Computed values

the RPA on formation and cohesion (on PBEsol's orbitals) gives AgGaTe2 (I-42d) a ΔEf^RPA of -0.33 eV per atom and a RPA cohesive energy of 2.74 eV per atom. Experimentally, AgGaTe2 (I-42d) has a formation enthalpy of -140.2 kJ/mol and a cohesive energy of 2.81 eV per atom (mass spectrometry).
the RPA on formation and cohesion (on PBEsol's orbitals) predicts that YB2C2 (P4/mbm) has a ΔEf^RPA of -0.55 eV per atom and a RPA cohesive energy of 6.33 eV per atom.
the RPA on formation and cohesion (on PBEsol's orbitals) gives YPt4Cd (F-43m) a ΔEf^RPA of -0.83 eV per atom.
the RPA on formation and cohesion (on PBE's orbitals) predicts that Mo (Im-3m) has a ΔEf^RPA of -0.01 eV per atom and a RPA cohesive energy of 6.41 eV per atom. As measured, Mo (Im-3m) has a cohesive energy of 157 kcal/mol (300 K).
the RPA on formation and cohesion (on PBEsol's orbitals) predicts that La2PtSi3 (Fmmm) has a ΔEf^RPA of -1.01 eV per atom.
the RPA on formation and cohesion (on PBEsol's orbitals) predicts that OsPtAl2 (P4/mmm) has a ΔEf^RPA of -0.80 eV per atom.
the RPA on formation and cohesion (on PBE's orbitals) predicts that rocksalt ScP (Fm-3m) has a ΔEf^RPA of -1.61 eV per atom and a RPA cohesive energy of 5.13 eV per atom. As measured, it has a formation enthalpy of -343 kJ/mol (298 K, Knudsen effusion at 1767-2209 K) and a cohesive energy of 1062 kJ/mol (heats of formation).
the RPA on formation and cohesion (on PBEsol's orbitals) predicts that sulvanite Cu3VS4 (P-43m) has a ΔEf^RPA of -0.64 eV per atom and a RPA cohesive energy of 3.82 eV per atom.
the RPA on formation and cohesion (on PBEsol's orbitals) gives barite-type KClO4 a ΔEf^RPA of -0.61 eV per atom and a RPA cohesive energy of 2.53 eV per atom. In the lab, it shows a formation enthalpy of -433.46 kJ/mol (298 K).
the RPA on formation and cohesion (on PBEsol's orbitals) predicts that SrPtSi (P213) has a ΔEf^RPA of -0.97 eV per atom.
the RPA on formation and cohesion (on PBE's orbitals) predicts that Ba2RuH6 (Fm-3m) has a ΔEf^RPA of -0.59 eV per atom and a RPA cohesive energy of 3.27 eV per atom.
the RPA on formation and cohesion (on PBEsol's orbitals) predicts that breithauptite (NiSb) (P63/mmc) has a ΔEf^RPA of -0.30 eV per atom. Experimentally, it has a formation enthalpy of -65.3 kJ/mol.